r2SCAN+rVV10 predicts that SrLa₂HfO₆ in R3 has a computed widest gap near the Fermi level of 4.665 eV and a computed gap between filled and empty levels of 4.665 eV.
DFT (r2SCAN) predicts that a neutral Zr vacancy defect (Vac_Zr) (site 1 of 2) in Zr₃WN₆ in Cmc2₁ (supercell of 40 atoms) has a computed widest gap near the Fermi level of 0.557 eV and a computed gap between filled and empty levels of 0.000 eV.
hybrid DFT (HSE06) gives Cd5ZnSe2Te4 in P3m1 a computed widest gap near the Fermi level of 1.149 eV and a computed gap between filled and empty levels of 1.149 eV.
hybrid DFT (HSE06) predicts that BaTl₂S₂ in R-3m has a computed widest gap near the Fermi level of 2.288 eV and a computed gap between filled and empty levels of 2.288 eV.
hybrid DFT (HSE06) predicts that KLiCu₂Cl₄ in I222 has a computed widest gap near the Fermi level of 3.706 eV and a computed gap between filled and empty levels of 3.706 eV.
hybrid DFT (HSE06) gives Cd₂Zn₃STe₄ in Cm a computed widest gap near the Fermi level of 1.055 eV and a computed gap between filled and empty levels of 1.055 eV.
PBEsol+D3(BJ) gives a neutral interstitial O atom (Oᵢ) in CsMg₄Bi₃ in P4/mmm (supercell of 32 atoms) a computed widest gap near the Fermi level of 0.248 eV and a computed gap between filled and empty levels of 0.248 eV.
DFT (PBEsol) predicts that In incorporated on the vanadium sublattice (In_V) in tetragonal zircon BiVO₄ (1 out of 6) has a computed widest gap near the Fermi level of 2.031 eV and a computed gap between filled and empty levels of 0.000 eV.
hybrid DFT (HSE06) gives a neutral Na vacancy defect (Vac_Na) in Na₂PbGeSe₄ in Cm (supercell of 32 atoms) (remark: doubtful: a missing or small moment may come from starting with too little spin, or none) a computed widest gap near the Fermi level of 2.270 eV and a computed gap between filled and empty levels of 0.000 eV.
HSEsol predicts that a neutral O vacancy defect (Va_O) (site 3 of 4) in Mg₂V₂O₇ in C2/c (supercell of 44 atoms) has a computed widest gap near the Fermi level of 2.173 eV, a computed gap between filled and empty levels of 1.575 eV and a net spin moment of the cell of 2 μB.
hybrid DFT (HSE06) predicts that a neutral S self-interstitial (Sᵢ) in Cd₄SSe₃ in Pm (supercell of 32 atoms) has a computed widest gap near the Fermi level of 1.151 eV and a computed gap between filled and empty levels of 1.151 eV.
HSE12 gives S incorporated on the O sublattice (S_O) (4-fold site) in pyrochlore Mn₂Sb₂O₇ (1 out of 28) (remark: not the ground state) a computed widest gap near the Fermi level of 1.589 eV, a computed gap between filled and empty levels of 1.589 eV, a net spin moment of the cell of 40 μB and a largest spin moment on one atom of 4.491 μB.
DFT (r2SCAN) gives a neutral O self-interstitial (Oᵢ) in Sr₂AgAuO₄ in C2/m (supercell of 24 atoms) a computed widest gap near the Fermi level of 0.859 eV and a computed gap between filled and empty levels of 0.294 eV.
r2SCAN+rVV10 gives Mn incorporated on the Au sublattice (Mn_Au) in Na₃AuO₂ in P4₂/mnm (1 out of 8) a computed widest gap near the Fermi level of 1.307 eV and a computed gap between filled and empty levels of 1.307 eV.
HISS+SOC predicts that Zn incorporated on the Cd sublattice (Zn_Cd) in MgCd₂HgTe₄ in Amm2 (1 out of 8) has a computed widest gap near the Fermi level of 1.196 eV and a computed gap between filled and empty levels of 1.196 eV.
HSE06+D3(BJ) gives BiTeO₃I in P2₁/c a computed widest gap near the Fermi level of 3.307 eV and a computed gap between filled and empty levels of 3.307 eV.
hybrid DFT (HSE06) predicts that a neutral interstitial O atom (Oᵢ) in In₂AlP₂As in Cm (supercell of 36 atoms) has a computed widest gap near the Fermi level of 1.765 eV and a computed gap between filled and empty levels of 1.765 eV.
r2SCAN+SOC gives Hg incorporated on the Zn sublattice (Hg_Zn) in Cu₂ZnSiSTe₃ in Cm (1 out of 4) a computed widest gap near the Fermi level of 0.387 eV and a computed gap between filled and empty levels of 0.387 eV.
hybrid DFT (HSE06) gives a neutral As-on-Sb antisite (As_Sb) (site 1 of 5) in In₂Al₄AsSb₅ in P1 (supercell of 24 atoms) a computed widest gap near the Fermi level of 0.989 eV and a computed gap between filled and empty levels of 0.989 eV.
hybrid DFT (HSE06) gives Te substituting for Se (site 2 of 2) in RbSe in P31m (1 in 18) a computed widest gap near the Fermi level of 1.891 eV and a computed gap between filled and empty levels of 1.891 eV.
hybrid DFT (HSE06) predicts that Zn incorporated on the Ga sublattice (Zn_Ga) in RuGa₂ in Fddd (1 out of 32) has a computed widest gap near the Fermi level of 0.445 eV and a computed gap between filled and empty levels of 0.000 eV. In the lab, undoped RuGa2 (Fddd) shows an optical gap of 0.85 eV (300 K, direct).
hybrid DFT (HSE06) predicts that Pt substituting for Ag (site 2 of 2) in Ag3PSe4 in Pmn21 (1 in 12) has a computed widest gap near the Fermi level of 0.630 eV and a computed gap between filled and empty levels of 0.000 eV.
DD-RSH-CAM gives Si incorporated on the Ge sublattice (Si_Ge) in α-GeSe in Pnma (1 out of 16) a computed widest gap near the Fermi level of 1.383 eV and a computed gap between filled and empty levels of 1.383 eV. Measurements on undoped GeSe (Pnma) find a band gap of 1.2 eV (optical).
evGW@r2SCAN predicts that Se incorporated on the S sublattice (Se_S) (site 3 of 3) in TeS in P1 (1 out of 12) has a computed widest gap near the Fermi level of 1.079 eV and a computed gap between filled and empty levels of 1.079 eV.